Calculations on triclinic ordered Sr0.5Ca0.5Sb2 (P-1) (+1% (001) biaxial strain) with DFT (PBEsol) yield a volume per atom of 29.2 Å^3/atom.
With DFT (r2SCAN), we obtain for orthorhombic nickel zinc silicide (NiZnSi) (Pmmm) a volume per atom of 13.8 Å^3/atom.
Calculations on rhombohedral Zn2Cd3S3Se2 (R3m) with MACE-MPA-0 (machine-learned potential) yield a volume per atom of 25.2 Å^3/atom.
With DFT (PBEsol), we obtain for orthorhombic PbZn3SeTe3 (Pmm2) a volume per atom of 30.3 Å^3/atom.
With DFT (PBEsol), we obtain for orthorhombic MgZnSi2O6 (I222) a volume per atom of 14.1 Å^3/atom.
With DFT (r2SCAN), we obtain for rhombohedral BaPbO3 (barium metaplumbate) (R-3) a volume per atom of 17.5 Å^3/atom. In the lab, BaPbO3 (C2/m) shows a volume of 15.47 Å³/atom (diffraction).
With hybrid DFT (HSE06), we obtain for tetragonal MgAg2SiS4 (I-4) a volume per atom of 21.8 Å^3/atom.
With DFT (r2SCAN), we obtain for Au2Al2SSe3 (C2) a volume per atom of 23.6 Å^3/atom.
With r²SCAN+rVV10, we obtain for hexagonal BaMgOPo (P63mc) a volume per atom of 28.1 Å^3/atom.
With PET-OMat-S (machine-learned potential), we obtain for tetragonal Ta-Pd compound Ta2Pd (I4/mmm) a volume per atom of 17.1 Å^3/atom.
Calculations on monoclinic vanadium molybdenum antimonide (VMoSb4) (Cm) with OFR2 yield a volume per atom of 20.8 Å^3/atom.
With optB86b-vdW, we obtain for MgNi2P2 (Fmmm) a volume per atom of 13.3 Å^3/atom.
With r²SCAN+rVV10, we obtain for theta-Al2Cu (I4/mcm) a volume per atom of 14.3 Å^3/atom. When it is measured, the volume is 14.96 Å³/atom (diffraction).
Calculations on cubic magnesium lanthanum oxide (MgLa3O) (Pm-3m) with vdW-DF3-opt2 yield a volume per atom of 26.3 Å^3/atom.
Calculations on trigonal Ga3AlP2As2 (P3m1) with DFT (PBEsol) yield a volume per atom of 21.4 Å^3/atom.
Calculations on tetragonal magnesium mercury zinc selenide (MgHg2Zn2Se5) (I-4m2) with PET-OMAD-S (machine-learned potential) yield a volume per atom of 25.5 Å^3/atom.
Calculations on GeSe2 (I41/amd) with DFT (PBEsol) yield a volume per atom of 20.9 Å^3/atom.
With DFT (LDA), we obtain for SnPbSi2Se6 (P312) a volume per atom of 25.5 Å^3/atom.
With MACE-MPA-0 (machine-learned potential), we obtain for tetragonal Ti-Co-Al compound TiCoAl (I4mm) (-1% [001] uniaxial strain) a volume per atom of 13.8 Å^3/atom.
Calculations on trigonal Cd2ZnSSe2 (P3m1) with DFT (PBEsol) yield a volume per atom of 25.0 Å^3/atom.
With LAK, we obtain for orthorhombic Ta4CN3 (Pmm2) a volume per atom of 11.2 Å^3/atom.
With DFT (LDA), we obtain for tetragonal LiO (lithium peroxide) (P42/mnm) (-1% (001) biaxial strain) a volume per atom of 9.3 Å^3/atom. In experiments on unstrained LiO (P63/mmc), the volume is 8.47 Å³/atom (diffraction).
With hybrid DFT (HSE06), we obtain for triclinic Zn2SnSiBiAs3 (P1) a volume per atom of 25.5 Å^3/atom.
Calculations on α-Zn2V2O7 (C2/c) (-1% uniaxial strain along [001]) with hybrid DFT (HSE06) yield a volume per atom of 13.4 Å^3/atom. Measurements on unstrained Zn2V2O7 (C2/m) find a volume of 12.71 Å³/atom (diffraction).